Simulation summary

w-BN [#186] by PBE+D3(BJ) -> computed smallest direct gap 8.301 eV [measured: BN (hexagonal layered, P63/mmc): smallest direct gap 6.36 eV (film, 300 K, photocurrent excitation spectroscopy)]
Mg2ZnO3 [#156], P3m1 chemical order, 33% hetero-pairs by HSE06@PBE -> computed smallest direct gap 3.951 eV
CdZn3O4 [#8], biaxial ε_∥ = +0.75%, (001) plane by PBEsol+D3(BJ) -> computed smallest direct gap 0.232 eV [measured: CdZn3O4 (alloy, P63mc): band gap 2.46 eV (film, near-band-edge luminescence)]
SnTeO4 [#65], P = 5 GPa by PBE+D3(BJ) -> computed smallest direct gap 1.705 eV
GeSi5N8 [#6], biaxial ε_∥ = +1%, (010) plane by HSE06@PBE -> computed smallest direct gap 5.611 eV
β-cristobalite SiO2 [I-42d], -0.5% biaxial strain in the (001) plane by HSE06@PBE -> computed smallest direct gap 7.566 eV [measured: unstrained SiO2 (P42/mnm): optical gap 8.75 eV (single crystal, 290 K, optical absorption threshold)]
ZnCr2O4 [#141] by r²SCAN -> computed smallest direct gap 2.352 eV
HgZnTe2 [#160] by LAK -> computed smallest direct gap 0.312 eV
ScInN2 [P-6m2], +3.6% uniaxial strain along [0001] by GLLB-SC -> computed smallest direct gap 1.461 eV
GeSi9 [Imm2] by LDA -> computed smallest direct gap 0.698 eV
8H-SiC [#186], biaxial ε_∥ = +1%, (0001) plane by GLLB-SC -> computed smallest direct gap 4.087 eV [measured: unstrained SiC (cubic, F-43m): smallest direct gap 6.0 eV (300 K)]
tetragonal Sr2MgWO6, biaxial ε_∥ = -1.2%, (001) plane by GLLB-SC -> computed smallest direct gap 5.148 eV [measured: unstrained Sr2MgWO6 (I4/m): optical gap 3.6 eV (at room temperature, from the onset of optical absorption)]